{"compound": "mercury tantalum oxide Hg2Ta2O7", "space_group": "C2/c, monoclinic", "method": "DFT-HSE06", "calculated least direct gap [eV]": 2.80, "calculated band gap with spin-orbit coupling [eV]": 2.71, "measured": "Hg2Ta2O7 (Fd-3m): band gap 1.8 eV (n-type electrode)"}
{"compound": "SrPb6Cu2Se2S6", "space_group": "P1, triclinic", "method": "DFT-HSE06", "calculated least direct gap [eV]": 1.64}
{"compound": "CaHf(PO4)2", "space_group": "Pnma, orthorhombic", "method": "DFT-HSE06", "calculated least direct gap [eV]": 7.22, "density [g/cm³]": 4.40, "energy above competing phases [meV/atom]": -2}
{"compound": "Ruddlesden-Popper Ba2SnO4", "space_group": "I4/mmm", "method": "DFT-HSE06", "calculated least direct gap [eV]": 4.82}
{"compound": "Bi4Ge5OsO18", "space_group": "P1, triclinic", "method": "r²SCANh", "calculated least direct gap [eV]": 2.20, "density [g/cm³]": 6.74}
{"compound": "MgAlBO4", "space_group": "P2_1/m, monoclinic", "method": "PBE0", "calculated least direct gap [eV]": 7.96, "density [g/cm³]": 3.49, "energy above competing phases [meV/atom]": 26, "measured": "MgAlBO4 (sinhalite, Pnma): density 3.42 g/cm³"}
{"compound": "CuAs2O4", "space_group": "P4_2/mbc, tetragonal", "method": "DFT-HSE06", "calculated least direct gap [eV]": 3.83}
{"compound": "CdIn2GeN4", "space_group": "I-4, tetragonal", "method": "DFT-HSE06", "calculated least direct gap [eV]": 1.02, "calculated band gap with spin-orbit coupling [eV]": 1.02}
{"compound": "potassium tin oxide K2Sn3O7", "space_group": "Pnma, orthorhombic", "method": "DFT-HSE06", "calculated least direct gap [eV]": 3.58, "calculated band gap with spin-orbit coupling [eV]": 3.58}
{"compound": "GeS", "space_group": "Pm, monoclinic", "method": "r²SCAN+rVV10", "calculated least direct gap [eV]": 0.69, "measured": "GeS (Pnma): smallest direct gap 1.6 eV (single crystal, room-temperature absorption)"}
{"compound": "Mg4Zn2As2Te3", "space_group": "P63/mmc", "method": "r²SCAN+rVV10", "calculated least direct gap [eV]": 1.29}
{"compound": "trirutile-type Al2TeO6", "method": "DFT-HSE06", "calculated least direct gap [eV]": 4.29, "calculated band gap with spin-orbit coupling [eV]": 4.30}